DFT results

## In3GaP2Sb2 in C2/m
r²SCAN+SOC results
volume: 23.4 Å³/atom

## Sr₂SnSiO₆ in #4
r²SCAN+rVV10 results
volume: 15.1 Å³/atom

## Pt₃Zn in #69
SCAN+rVV10 results
volume: 14.3 Å³/atom
experiment: Pt3Zn (Pm-3m): volume = 14.75 Å³/atom (diffraction)

## lonsdaleite Si
EDIP (force field) results
volume: 20.0 Å³/atom
experiment: Si (Fd-3m): volume = 20.02 Å³/atom (300 K, diffraction)